OFR2 predicts that Cu₂Zr₈AsP in P4/m (pressurized to 5 GPa) has a density of states N(E) averaged over approximately EF ± 0.4 eV of 0.856 states/eV per atom.
HSE06 hybrid DFT gives Ce₃Te₄ in I4̄3d (remark: doubtful: the run may have ended in a false, metastable or unconverged electronic or spin state) a density of states N(E) averaged over approximately EF ± 0.4 eV of 0.942 states/eV per atom, an electron spin polarization in an energy window around EF of 97.90 % and a maximum local spin moment of 1.223 Bohr magnetons. Experiment gives it an ordered moment of 0.66 μB (for Ce, 1.5 K, neutron powder diffraction).
AM05 predicts that CdNi₃ in I4/mmm (without spin polarization) has a density of states N(E) averaged over approximately EF ± 0.4 eV of 1.608 states/eV per atom.
HSE06 hybrid DFT gives Sc₂HfLa₆ in C2/m a density of states N(E) averaged over approximately EF ± 0.4 eV of 1.024 states/eV per atom.
SOGGA gives Zr4S2Se5Te in P3m1 a density of states N(E) averaged over approximately EF ± 0.4 eV of 0.212 states/eV per atom.
r2SCAN meta-GGA gives CoAu3In3Sn in Pmm2 (spins alternating (010) planes) a density of states N(E) averaged over approximately EF ± 0.4 eV of 0.417 states/eV per atom and a maximum local spin moment of 1.446 Bohr magnetons.
r2SCAN-L gives Zr₃HfSe₆Te₂ in P3m1 a density of states N(E) averaged over approximately EF ± 0.4 eV of 0.199 states/eV per atom.
HSE06 hybrid DFT gives Au₆TiY in P1 (P1-ordered, unlike-pair fraction 67%) a density of states N(E) averaged over approximately EF ± 0.4 eV of 0.396 states/eV per atom.
r2SCAN meta-GGA predicts that Nb₂CoBa₃O₉ in P3̄m1 (remark: doubtful: the run may have ended in a false, metastable or unconverged electronic or spin state) has a density of states N(E) averaged over approximately EF ± 0.4 eV of 0.228 states/eV per atom and an electron spin polarization in an energy window around EF of -99.99 %.
BEEF-vdW gives Co₃U₂Si in P6₃/mmc a density of states N(E) averaged over approximately EF ± 0.4 eV of 1.477 states/eV per atom, an electron spin polarization in an energy window around EF of 21.23 % and a maximum local spin moment of 0.792 Bohr magnetons.
r2SCAN meta-GGA predicts that MnV₃Zn₂O₈ in R3̄m (-1.5% (0001) biaxial strain) has a density of states N(E) averaged over approximately EF ± 0.4 eV of 0.408 states/eV per atom, an electron spin polarization in an energy window around EF of 99.30 % and a maximum local spin moment of 3.813 Bohr magnetons.
r2SCAN meta-GGA gives In₄Co₆NiAu in P3m1 (at the lattice parameters of AuAgCo₆In₄) a density of states N(E) averaged over approximately EF ± 0.4 eV of 0.676 states/eV per atom, an electron spin polarization in an energy window around EF of -54.85 % and a maximum local spin moment of 2.204 Bohr magnetons.